Calculated properties

compound; symmetry; system; method; remark; result; expt.
γ-phosphorus(V) nitride; -; -; DFT-PBEsol; -; "calculated max. energy gap near E_F 2.506 eV; calculated energy separation between the highest filled and lowest empty states 2.506 eV"; P3N5 (amorphous): optical gap = 5.1 eV (film, approximate value)
trigonal elemental selenium; -; S at a substitutional site (SSe), substitution level 1/27; HSE06@PBE; -; "calculated max. energy gap near E_F 1.054 eV; calculated energy separation between the highest filled and lowest empty states 1.054 eV"; undoped Se (hexagonal, P3121): band gap = 1.74 eV (300 K, direct)
trigonal Al₅GaN₆; P3m1, no. 156; neutral antisite Al on the Ga sublattice (AlGa), 48-atom simulation cell; rSCAN; -; "calculated max. energy gap near E_F 3.624 eV; calculated energy separation between the highest filled and lowest empty states 3.624 eV"; -
orthorhombic ordered Sc₀.₅In₀.₂₅Ga₀.₂₅N; Cmmm, no. 65; neutral missing Ga atom (VGa), 32-atom simulation cell; DFT-PBE; -; "calculated max. energy gap near E_F 0.859 eV; calculated energy separation between the highest filled and lowest empty states 0.000 eV"; -
trigonal ordered MoS₁.₇₅Se₀.₂₅; P3m1, no. 156; Re atom occupying a Mo lattice site (ReMo) (site 3 of 4), substitution level 1/16; optB88-vdW; -; "calculated max. energy gap near E_F 0.412 eV; calculated energy separation between the highest filled and lowest empty states 0.000 eV"; -
α-Si3N4; P31c; -; HSEsol; -; "calculated max. energy gap near E_F 6.014 eV; calculated energy separation between the highest filled and lowest empty states 6.014 eV"; optical gap = 5.6 eV (powder, diffuse reflectance edge)
monoclinic InSc₆N₇; C2/m, no. 12; -; DFT-r2SCAN; -; "calculated max. energy gap near E_F 0.881 eV; calculated energy separation between the highest filled and lowest empty states 0.881 eV"; -
BeZnO2; I-42d; Ag substituting for Zn, 1 in 10; PBE0@PBE; -; "calculated max. energy gap near E_F 2.354 eV; calculated energy separation between the highest filled and lowest empty states 2.074 eV; total spin moment per cell 1 μB; maximum local spin moment 0.329 μB"; -
trigonal ordered MoSe₀.₂₅Te₁.₇₅; P3m1, no. 156; -; DFT (LDA); -; "calculated max. energy gap near E_F 0.456 eV; calculated energy separation between the highest filled and lowest empty states 0.456 eV"; -
Al₃Ga₂InTe₆; -; neutral antisite Al on the Ga sublattice (AlGa) in a sheet, 36-atom simulation cell; HSEsol; -; "calculated max. energy gap near E_F 2.365 eV; calculated energy separation between the highest filled and lowest empty states 2.365 eV"; -
luzonite-type In₀.₂₅Ga₀.₇₅As; -; Si atom occupying an As lattice site (SiAs), 25% Si doping; MS2; -; "calculated max. energy gap near E_F 0.422 eV; calculated energy separation between the highest filled and lowest empty states 0.000 eV"; In0.25Ga0.75As (alloy, F-43m): band gap = 1.18 eV (film, strained on GaAs, optical measurement)
hexagonal boron nitride; P6̄m2, no. 187; C atom occupying a N lattice site (CN) (site 2 of 2), 12.5% C doping; HSE06@PBE; -; "calculated max. energy gap near E_F 2.487 eV; calculated energy separation between the highest filled and lowest empty states 1.350 eV; total spin moment per cell 1 μB; maximum local spin moment 0.180 μB"; undoped BN (P-6m2): optical gap = 6.04 eV (deep-UV cryogenic micro-photoluminescence of the exciton)
hexagonal ordered GaSe₀.₅S₀.₅; P6₃mc, no. 186; P atom occupying a S lattice site (PS), -1.5% (0001) epitaxial strain, dopant fraction 1/8; PBE+D4; doubtful: the moment doesn't fit the electron count, so bands are partly filled on this k-mesh; "calculated max. energy gap near E_F 0.933 eV; calculated energy separation between the highest filled and lowest empty states 0.000 eV"; -
monoclinic Al₂GaPAs₂; Cm, no. 8; Te atom occupying a P lattice site (TeP), substitution level 1/6; r2SCAN+D3(BJ)-ATM; -; "calculated max. energy gap near E_F 1.735 eV; calculated energy separation between the highest filled and lowest empty states 0.000 eV"; -
tetragonal InKTe₂; I4/mcm, no. 140; -; DFT-HSE06; -; "calculated max. energy gap near E_F 1.784 eV; calculated energy separation between the highest filled and lowest empty states 1.784 eV"; -
tetragonal ordered Hf₀.₅Zr₀.₂₅Ti₀.₂₅O₂; P4̄m2, no. 115; -; HSEsol; -; "calculated max. energy gap near E_F 3.696 eV; calculated energy separation between the highest filled and lowest empty states 3.696 eV"; -
Ca3MnO4; C2/m; Sc substituting for Ca (site 1 of 2), under +0.5% of biaxial strain in the (010) plane ({110} on the underlying cubic axes), 8.33% Sc; DFT-PBE; -; "calculated max. energy gap near E_F 0.878 eV; calculated energy separation between the highest filled and lowest empty states 0.000 eV"; -
NaAuF4; I4/mcm; neutral F interstitial, 24-atom cell; PBE+D3; -; "calculated max. energy gap near E_F 1.789 eV; calculated energy separation between the highest filled and lowest empty states 0.044 eV"; -
tetragonal ordered Hf₀.₂₅Zr₀.₅Ti₀.₂₅O₂; P4̄2m, no. 111; -; r2SCAN0; -; "calculated max. energy gap near E_F 6.179 eV; calculated energy separation between the highest filled and lowest empty states 6.179 eV"; -
β-Ge3N4; P63/m; C substituting for N (site 1 of 2), 1 in 24; DFT (LDA); -; "calculated max. energy gap near E_F 1.040 eV; calculated energy separation between the highest filled and lowest empty states 0.482 eV"; -
cubic Na₃OCl; Pm3̄m, no. 221; -; DFT-HSE06; -; "calculated max. energy gap near E_F 3.614 eV; calculated energy separation between the highest filled and lowest empty states 3.614 eV"; -
tetragonal ordered Hf₀.₅Zr₀.₅GeO₄; I4̄, no. 82; Si atom occupying a Ge lattice site (SiGe) (site 1 of 2), substitution level 1/4; HSE06@PBE; -; "calculated max. energy gap near E_F 5.941 eV; calculated energy separation between the highest filled and lowest empty states 5.941 eV"; -
Mo2SeTe3; P3m1; under -2.25% of biaxial strain in the (0001) plane; optB88-vdW; -; "calculated max. energy gap near E_F 0.497 eV; calculated energy separation between the highest filled and lowest empty states 0.497 eV"; -
anhydrous lithium hydroxide; -; neutral missing H atom (VH) in a sheet, 24-atom simulation cell; HSE03; doubtful; calculated max. energy gap near E_F 3.278 eV; -
cubic SnRbCsCl₆; F4̄3m, no. 216; neutral antisite Cs on the Rb sublattice (CsRb), 36-atom simulation cell; DFT-HSE06; -; "calculated max. energy gap near E_F 3.915 eV; calculated energy separation between the highest filled and lowest empty states 3.915 eV"; -
tetragonal LSAO; I4mm, no. 107; Hg atom occupying an Al lattice site (HgAl), substitution level 1/5; DFT-PBEsol; -; "calculated max. energy gap near E_F 2.217 eV; calculated energy separation between the highest filled and lowest empty states 0.114 eV"; -
cubic barium metastannate; -; -; HSE06@PBE; -; "calculated max. energy gap near E_F 2.610 eV; calculated energy separation between the highest filled and lowest empty states 2.610 eV"; band gap = 3.1 eV (perovskite)
trigonal GaInScN₃; P3m1, no. 156; O atom occupying a N lattice site (ON) (next to 3 Ga and 3 Sc), 3.7% O doping; PW91; -; "calculated max. energy gap near E_F 1.635 eV; calculated energy separation between the highest filled and lowest empty states 0.000 eV"; -
tetragonal InTe; I4/mcm; Al substituting for In (4-fold site), 6.25% Al; DFT-r2SCAN; -; "calculated max. energy gap near E_F 0.213 eV; calculated energy separation between the highest filled and lowest empty states 0.213 eV"; undoped InTe (I4/mcm): band gap = 0.22 eV (polycrystal, optical absorption)
MnS; R-3m; O substituting for S, 1 in 14; DFT (LDA); -; "calculated max. energy gap near E_F 0.580 eV; calculated energy separation between the highest filled and lowest empty states 0.580 eV"; -
tetragonal AlBN₂; P4̄m2, no. 115; at a (001) biaxial strain of -1.2%; HSE06@PBE; -; "calculated max. energy gap near E_F 4.574 eV; calculated energy separation between the highest filled and lowest empty states 4.574 eV"; -
In2Ga3AlN6; P3m1; Cd substituting for Ga (site 2 of 3), 8.33% Cd; DFT (LDA); -; "calculated max. energy gap near E_F 0.861 eV; calculated energy separation between the highest filled and lowest empty states 0.000 eV"; -